DFT results

We ran PBEsol+D3 on the (11-20) surface of MgZnTe2 (R3m) (4.4 Å film) and found that its ionization potential is 5.65 eV.

We ran r²SCAN on a nanosheet of aluminium trichloride and found that its ionization potential is 8.31 eV.

When a sheet of Ge2SeTe (Pmc21) (3 layers) is calculated with optB88-vdW (remark: doubtful: the cells may differ in a second way, such as a distortion that only some of them made, so their differences needn't come from the stated change), the ionization potential is 4.18 eV.

We ran LDA on a (001) slab of barium dichloride (around 9 angstroms thick, outermost chlorine swapped out for bromine) and found that its ionization potential is 7.05 eV.

When a nanosheet of GeCrTe₃ is calculated with PBEsol, the ionization potential is 4.87 eV.

When a nanosheet of germanium(II) telluride is calculated with SCAN, the ionization potential is 4.38 eV.

When the (110) surface of LaSO (Cmce) (13.4 Å film) is calculated with HSE06+D3(BJ), the ionization potential is 4.04 eV.

When a nanosheet of alpha-stannous selenide (thickness of 3 layers) is calculated with optB88-vdW, the ionization potential is 4.72 eV. Experiment gives SnSe (orthorhombic (GeS-type, Pnma)) an ionisation energy of 4.92 eV ((100) face, XPS secondary cut-off).

When the (0 1 0) surface of AlGa₃As₄ (Cm, no. 8) (10.2-Å-thick slab) is calculated with PBE, the ionization potential is 5.04 eV.

We ran LAK on the (1 1 0) surface of Mg₂SO (P4/mmm, no. 123) (19.4-Å-thick slab) and found that its ionization potential is 5.86 eV.

We ran LDA on a nanosheet of BiSbSe₂Te (R3m, no. 160) (thickness of 3 layers) and found that its ionization potential is 5.48 eV.

When a nanosheet of boron nitride (Fmm2, no. 42) (1L nanosheet) is calculated with PBE, the ionization potential is 5.82 eV.

We ran HSE06 on a nanosheet of BiScSb₂Te₆ (Cm, no. 8) (1L nanosheet) (remark: doubtful) and found that its ionization potential is 5.81 eV.

We ran HSE06 on the (1 1 0) surface of gallium(III) antimonide-I (8.8-Å-thick slab) and found that its ionization potential is 4.91 eV. In the lab, the (110) surface of GaSb (F-43m) shows an ionisation energy of 4.76 eV (single crystal, (110) face, photoelectric threshold).

We ran LAK on the (112̄0) surface of AlGaNP (P3m1, no. 156) (7.0-Å-thick slab) and found that its ionization potential is 5.66 eV.

We ran HSE06@PBE on the (112̄0) surface of ZnMgO₂ (R3m, no. 160) (4.9-Å-thick slab) and found that its ionization potential is 6.92 eV.

We ran HSE06@PBE on the (11-20) surface of InGaAlP3 (P3m1) (4.0 Å film) and found that its ionization potential is 6.11 eV.

We ran BLYP on the (0 0 1) surface of yttrium orthoniobate (P2/c, no. 13) (10.5-Å-thick slab) and found that its ionization potential is 7.04 eV.

When a nanosheet of InBiSe₃ (R3m, no. 160) (thickness of 2 layers) is calculated with r²SCAN+D4 (remark: doubtful), the ionization potential is 5.48 eV.

We ran MS2 on the (0 0 1) surface of monoclinic hafnium(IV) oxide (10.3-Å-thick slab) and found that its ionization potential is 7.22 eV.

When the (0001) surface of hexagonal lanthanum sesquioxide (P3̄m1, no. 164) (6.0-Å-thick slab) is calculated with PBE, the ionization potential is 5.58 eV.

When a sheet of BiSbTe3 (R3m) (2 layers) is calculated with HSE06 (remark: doubtful), the ionization potential is 5.22 eV.

We ran LDA on the (0 1 0) surface of GaIn₂As₃ (Imm2, no. 44) (12.6-Å-thick slab) and found that its ionization potential is 4.83 eV.

We ran r²SCAN on a nanosheet of Ge₄H (outermost H replaced by Br) and found that its ionization potential is 5.72 eV.